DFT results

- (010)-oriented orthorhombic Ba-Sr-Pt compound Ba3Sr2Pt surface [Immm], 12.3 Å film: HSE06 calculated bandgap 0.0 eV
- orthorhombic francium lithium arsenide (FrLi2As) [Pmmn], (010)-oriented surface, 17.6 Å film: HSE06 calculated bandgap 1.0 eV
- KCuS [Pnma], (001) surface, 9.3 Å film: HSE06 calculated bandgap 2.2 eV
- Fe3Pt2, (001) film, about 9 Å thick ({100} on the underlying cubic axes), with Ru for the outermost Fe: r²SCAN calculated bandgap 0.0 eV
- tetragonal niobium molybdenum chromium carbide (NbMoCr2C2) [P4mm]: OFR2 calculated bandgap 0.0 eV
- CaAg2GaS4 [I-42m], (100) surface, 10.2 Å film: HSE06 calculated bandgap 0.0 eV
- YTi6Sn4 [R-3m], (10-11) surface, 14.5 Å film: HSE06 calculated bandgap 0.0 eV
- V2AgO6 [P-1], (110) surface, 9.9 Å film: HISS calculated bandgap 2.7 eV
- (110)-oriented tetragonal ordered Hg0.5Zn0.5Se surface [I-42d], 8.3 Å film: LDA calculated bandgap 1.0 eV
- orthorhombic ordered Al0.75In1.25O3 [Imm2]: HSE06 calculated bandgap 2.7 eV
- Rb3KZn2Sn2 [Pm]: LDA calculated bandgap 0.3 eV
- (0001)-oriented hexagonal Ti-Zn compound TiZn3 surface [P63/mmc], 4.3 Å film: HSE06 calculated bandgap 0.0 eV
- tetragonal Fe-Pt-Ni compound Fe3PtNi2 [P4/mmm]: HSEsol calculated bandgap 0.0 eV
- (10-10)-oriented hexagonal Y-Fe-Sn compound Y6FeSn2 surface [P-62m], 13.9 Å film: vdW-DF2 calculated bandgap 0.0 eV
- SnMoSe4 [Cm], sheet, 1 layer: HSE06 calculated bandgap 0.0 eV
- monoclinic Mg-Cu-Ag-Zn compound MgCuAgZn6 [Cm]: HISS calculated bandgap 0.0 eV
- ZrTiN2 [P-3m1]: r²SCAN calculated bandgap 0.0 eV
- ZrSnSiGeO8 [I-4m2]: WC calculated bandgap 3.0 eV
- monoclinic Hg2O4S [P2/c]: PBEsol calculated bandgap 1.9 eV
- (11-20)-oriented trigonal Ni-Cu-Al compound Ni2CuAl2 surface [P3m1], 7.9 Å film: r²SCAN+rVV10 calculated bandgap 0.0 eV
- Zn5SSe4 [I-4]: HSE06 calculated bandgap 2.7 eV; vs experiment: ZnS0.2Se0.8 (P63mc): band gap = 2.84 eV (nanostructure, UV-vis absorption edge)
- (110)-oriented tetragonal Ir-Co compound Ir4Co surface [I4/m], 8.4 Å film: HSE06 calculated bandgap 0.0 eV
- Pd3NiZn2 [Cmmm], (010) surface, 19.0 Å film: HISS calculated bandgap 0.0 eV
- tetragonal BiCa2OSbSr2 [I4mm]: PBEsol calculated bandgap 0.7 eV